DFT results

MACE-MPA-0 (machine-learned potential) run on Hf3NbC4 [Cmmm] (remark: without LO-TO splitting) finished: highest zone-center phonon = 708 cm⁻¹
DFT-r2SCAN run on ilmenite-type ZnSiO3 [R-3], P = 10 GPa (remark: without LO-TO splitting) finished: highest zone-center phonon = 830 cm⁻¹
BEEF-vdW run on ZrS2 [P63mc], -4.5% biaxial strain in (0001), no Poisson relaxation (remark: without LO-TO splitting) finished: highest zone-center phonon = 370 cm⁻¹; vs experiment: unstrained ZrS2 (1T trigonal (phase I), P-3m1): highest zone-centre phonon 332.7 cm⁻¹ (powder, Raman scattering)
Stillinger-Weber (force field) run on ordered ZnS0.8Se0.2 [R3m] (remark: without LO-TO splitting) finished: highest zone-center phonon = 467 cm⁻¹